DFT results

Formula & Space group & Case & Method & Result & lab value \\
\hline
CdI2-type germanium(IV) sulfide & - & - & vdW-DF-cx & volume per atom 19.5 Å^3/atom & GeS2 (I-42d): volume = 22.88 Å³/atom (diffraction) \\
orthorhombic Y3Ge5Br & Cmcm & - & r2SCAN+rVV10 & volume per atom 21.8 Å^3/atom & - \\
Ti6Al2O & Fm-3m & (110) surface & DFT-r2SCAN & work function φ 3.49 eV & - \\
(10-10)-oriented wurtzite aluminum antimonide surface & - & - & r2SCAN+rVV10 & ionization potential 5.05 eV & AlSb (phase not stated): ionisation energy = 5.22 eV (photothreshold) \\
monoclinic YZrNi2 & P21/m & - & DFT-r2SCAN & crystal density 6.79 g/cc; E_coh 5.19 eV/atom; total density of states (TDOS) at E_F 0.679 per eV per atom & - \\
WBSe3 & R3m & - & HSEsol & volume per atom 19.0 Å^3/atom & - \\
Na19Ag4InGe8Se28 & P-1 & - & HSEsol & computed VBM–CBM gap 1.65 eV & - \\
(001)-oriented monoclinic tantalum triselenide surface & P21/m & - & r2SCAN+rVV10 & work function φ 5.60 eV & - \\
FeNi3 & C2/m & - & DFT-r2SCAN & volume per atom 10.9 Å^3/atom & FeNi3 (Pm-3m): volume = 11.14 Å³/atom (diffraction) \\
triclinic LiSiSe2 & P-1 & - & DFT-r2SCAN & crystal density 3.39 g/cc; E_coh 3.68 eV/atom & - \\
BiRhHf15Ti7O48 & Cmm2 & - & r2SCANh & formation enthalpy -3.40 eV/atom & - \\
monoclinic CuVMoO5(TeO3) & P21/c & - & DFT-r2SCAN & total magnetic moment per atom 0.00 μB per atom & - \\